Computed values

- Ru2Co2Ni5 (C2/m): GGA-PBEsol crystal density 10.23 g cm⁻³, average distance from each atom to its closest neighbor 2.471 Å, unit-cell edge length a 10.62 Å, length of lattice vector b 3.529 Å, lattice parameter c 5.609 Å, β angle of the conventional unit cell 108.8 degrees
- K2UO4 (Cmmm): HSE06 calculated VBM–CBM gap 4.03 eV
- CoIrSb2O8 (P-1), +1.5% biaxial strain in the (010) plane, other dimensions held: r²SCAN electronic DOS in a window of about ±0.4 eV centered on the Fermi energy 0.463 states/eV per atom, E_strained − E_unstrained 2.959 meV per atom, direction-averaged in-plane stress σip (positive for tension) 3.003 GPa
- Mo₂RhCo (P4/mmm): LDA bulk modulus 316 GPa
- Ti2NiZn5 (I4/mmm): AM05 electronic DOS in a window of about ±0.2 eV centered on the Fermi energy 0.703 states/eV per atom
- MoSe₂ (P6̄m2), external pressure of 2 GPa: HSE06 calculated VBM–CBM gap 1.33 eV [measured: MoSe2 (2H, P63/mmc) at ambient pressure: band gap = 1.08 eV (300 K, photocurrent spectroscopy)]
- TaCoIrAl₅ (P2), ordered, space group P2: r2SCAN+rVV10 V/N 14.3 Å^3/atom
- ZrPd2Sb (P63/mmc): HSE12 calculated VBM–CBM gap 0.00 eV
- C6H22Br4N2Sn (P-1), at 1 GPa: rVV10 hole effective mass mh* harmonically averaged over directions 2.026 mₑ
- Ti₃Ni₅ (Cmmm): r²SCAN electronic DOS in a window of about ±0.2 eV centered on the Fermi energy 0.912 states/eV per atom
- VCuO2 (P63/mmc): HSE06 (remark: doubtful: the run may have ended in a false, metastable or unconverged electronic or spin state) net magnetization 0.00 μB per atom
- AuRhS₂ (P2/c): HSE06 V/N 18.4 Å^3/atom
- BAlN2 (Pca21), -3% biaxial strain in the (001) plane: TPSS V/N 7.6 Å^3/atom
- C4H10Cl2N10Zn (C2/c), at 8 GPa: rVV10 V/N 8.7 Å^3/atom [measured: C4H10Cl2N10Zn (C2/c) at ambient pressure: volume = 11.06 Å³/atom (120 K, diffraction)]
- InGaS₃ (Cmc2₁), -1.2% biaxial strain parallel to (010): r2SCAN+D3(BJ) hole effective mass mh* harmonically averaged over directions 0.821 mₑ, E_strained − E_unstrained 2.965 meV per atom, direction-averaged in-plane stress σip (positive for tension) -1.757 GPa
- C₄H₆ (C2/m), -2.25% biaxial strain parallel to (001): r2SCAN+D3(BJ) (remark: doubtful) hole effective mass mh* harmonically averaged over directions 1.207 mₑ